Simulation summary

compound  space group  system  theory  remark  result  experimental value
monoclinic Pt8NiFe  No. 10  -  PET-OMat-S (machine-learned potential)  -  transverse wave speed c_T in a polycrystalline solid 1.881 km s⁻¹; Debye temperature Θ_D from the average sound velocity 256.1 K  -
orthorhombic PdSr3As4  No. 71  (001)-plane biaxial strain: +2.4%, cell clamped out of plane  PBEsol  -  mean density of states in a window of roughly ±0.2 eV centred on E_F 0.306 states/eV per atom; strain energy E_s 11.10 meV per atom; ⟨σ_∥⟩ (tension positive) 2.663 GPa  -
trigonal PdTeSe  No. 156  -  optB86b-vdW  -  mean density of states in a window of roughly ±0.2 eV centred on E_F 0.451 states/eV per atom; mean carrier speed at the Fermi energy 6.141 10⁵ m/s  -
orthorhombic SnGeSi2O8  No. 35  -  PBEsol  -  directional harmonic mean hole mass ⟨1/m_h*⟩⁻¹ 1.366 m₀; Hill shear modulus 146.4 GPa; Hill-averaged Young's modulus 366.5 GPa; Poisson's ratio ν_H in the Hill approximation 0.252; speed of sound (longitudinal, polycrystalline) 8.869 km s⁻¹  -
Ca2ScS3  P-3m1  -  PET-OMat-S (machine-learned potential)  without LO-TO splitting  top zone-centre optical mode 307 cm^-1  -
trigonal NiSe2  No. 164  +2.4% isotropic strain within the (0001) plane  r²SCAN+rVV10  -  mean atomic volume 18 A^3/atom  unstrained NiSe2 (Pa-3): volume 17.65 Å³/atom (diffraction)
thorianite (ThO2)  -  -  r2SCAN  without LO-TO splitting  top zone-centre optical mode 452 cm^-1  highest zone-centre phonon 465.7 cm⁻¹ (Raman)
orthorhombic AlFeReCr  No. 47  -  r2SCAN  -  mean atomic volume 12 A^3/atom  -
orthorhombic GaAl5  No. 65  -  OFR2  -  mean atomic volume 16 A^3/atom  -
In2Al3AsSb4  R3m  -  r2SCAN  without LO-TO splitting  top zone-centre optical mode 328 cm^-1  -
monoclinic BiBaO3  No. 12  +1% isotropic strain within the (001) plane  r2SCAN  -  lattice parameter a 10.75 Å; b 6.213 Å; c 6.192 Å; density ρ 7.816 g/cm3; avg. NN distance r_NN 2.263 Å; minimum distance from O to its nearest neighbors 2.132 Å  BiBaO3 (monoclinic distorted perovskite, C2/m): a = 6.182, b = 6.136, c = 8.663 Å (ceramic, 300 K, X-ray powder diffraction, on the paper's own axes); unstrained BiBaO3 (orthorhombic): density 7.88 g/cm³
tetragonal HgMgTe2  No. 122  under 3 GPa pressure  r2SCAN  without LO-TO splitting  top zone-centre optical mode 284 cm^-1  -
triclinic Hg4Cd2Se3S3  No. 1  -  r²SCAN+D4  -  mean atomic volume 27 A^3/atom  -
orthorhombic VZr2N  No. 71  -  r2SCAN  -  formation energy -0.9 eV atom⁻¹  -
rhombohedral KN3  No. 166  +2.25% shear deformation between [1-100] and [11-20]  r2SCAN  -  ε_s 4  unstrained KN3 (I4/mcm): static permittivity 6.9
tetragonal RhCaN  No. 123  -  r2SCAN  -  mean atomic volume 16 A^3/atom  -
rhombohedral Zn2MgSr  No. 166  same cell size and shape as SrMgCu2  BLYP  -  mean density of states in a window of roughly ±0.2 eV centred on E_F 0.666 states/eV per atom; mean carrier speed at the Fermi energy 5.128 10⁵ m/s  -
InAl4N2P3  R3m  -  r2SCAN  doubtful: the gap is so narrow that the bands may be inverted  directional harmonic mean hole mass ⟨1/m_h*⟩⁻¹ 0.312 m₀  -
cubic AuCuY2  No. 225  -  rSCAN  -  formation energy -0.6 eV atom⁻¹  -
monoclinic Pt10RhIr  No. 12  +1.5% isotropic strain within the (001) plane  PET-MAD-S 1.6 (machine-learned potential)  -  strain energy E_s 3.977 meV per atom; ⟨σ_∥⟩ (tension positive) 2.733 GPa  -
trigonal Zn3HgCd2S6  No. 156  -1% isotropic strain within the (10-10) plane  r2SCAN  -  mean atomic volume 22 A^3/atom  -
cubic AlRu  No. 198  -  r²SCAN+SOC  -  mean atomic volume 14 A^3/atom  AlRu (Pm-3m): volume 13.39 Å³/atom (diffraction)
orthorhombic AgTi  No. 51  +2.4% isotropic strain within the (010) plane  PET-OMat-S (machine-learned potential)  -  mean atomic volume 17 A^3/atom  unstrained AgTi (P4/mmm): volume 17.17 Å³/atom (diffraction)
tetragonal AlTi2LaC  No. 123  -  HSE06  doubtful: the cell and its end members may not have kept one structure  ΔE_mix vs. Pm-3m Ti3AlC and Pm-3m La3AlC 388.6 meV per atom  -